Calculated properties

When LaBiAl₂O₆ in R32 is calculated with r2SCAN, the theoretical energy band gap is 3.1 eV. We ran r2SCAN on V₃NiO₄F₄ in Ama2 and found that its largest local spin magnetic moment μ_spin is 1.830 μB. We ran r2SCAN on Ta₃Zr₂C₅ in I4/mmm and found that its mass per unit volume is 11.00 g cm⁻³, its mean nearest-neighbour distance is 2.230 Å, its a is 3.227 Å, its c lattice constant is 22.77 Å and its ⟨d⟩ from the Zr site to its 6 NNs is 2.307 Å. We ran PBE on Nd₃Cr₂Si₇ in R3̄m and found that its a is 5.402 Å and its c lattice constant is 25.04 Å. When zinc-blende CuCl in F-43m (-0.75% biaxial strain in the (110) plane) is calculated with PBE, the average volume per atom is 20 Å3/atom. In experiments on unstrained CuCl (F-43m), the volume is 19.90 Å³/atom (diffraction). We ran LAK on low cristobalite (silicon dioxide) and found that its theoretical Eg^dir is 5.804 eV. Measurements on SiO2 (P42/mnm) find an optical gap of 8.75 eV (single crystal, 290 K, optical absorption threshold). When AgInSeTe in I2₁2₁2₁ (under biaxial strain of -0.8% in the (001) plane) is calculated with PBE, the average volume per atom is 32 Å3/atom. We ran optB88-vdW on MnFeCo₂ in Cmm2 and found that its N(E) within ~0.2 eV of EF is 1.381 states/eV per atom, its spin polarization around the Fermi energy is -17.84 % and its largest local spin magnetic moment μ_spin is 2.556 μB. When rock-salt silver(I) chloride (under biaxial strain of +3% in the (110) plane) is calculated with PBE0@PBE, the theoretical energy band gap is 2.9 eV. In experiments on unstrained AgCl (rock-salt, Fm-3m), the band gap is 3.2 eV (300 K, indirect). When ordered W₀.₅Mo₀.₅Se₃ in Pmma (pressure: 0.5 GPa) is calculated with optB88-vdW, the average volume per atom is 33 Å3/atom. When LaOs₃Sn₂ in P6/mmm is calculated with PET-OMat-S (machine-learned potential), the elastic constant C44 is 70.83 GPa, the Voigt-Reuss-Hill Poisson ratio ν_VRH is 0.346, the longitudinal sound speed in the polycrystalline material is 4.235 km s⁻¹, the transverse sound velocity vt of the polycrystalline aggregate is 2.054 km s⁻¹ and the Debye temperature (elastic) is 251.7 K. We ran SevenNet-l3i5 (machine-learned potential) on SMoO₆ in P2₁/m and found that its lowest ω_opt(Γ) (< 0 if imaginary) is -649.6 cm-1. We ran PBEsol on strontium ferromolybdate in Fm3̄m (pressure: 2 GPa) (remark: doubtful) and found that its average volume per atom is 12 Å3/atom. Measurements on Sr2FeMoO6 (I4/mmm) at ambient pressure find a volume of 12.28 Å³/atom (diffraction). When ordered In₀.₅Ga₀.₅N in P4̄m2 (uniaxial [001] strain of +4.5%, laterally clamped) is calculated with LDA, the lowest ω_opt(Γ) (< 0 if imaginary) is 143.5 cm-1. When hollandite RbRu₄O₈ (under biaxial strain of +3.6% in the (001) plane) is calculated with PBEsol, the average volume per atom is 12 Å3/atom. When ordered W₁.₅Mo₁.₅BP in Amm2 is calculated with PET-MAD-S 1.6 (machine-learned potential), the lowest ω_opt(Γ) (< 0 if imaginary) is 96.08 cm-1.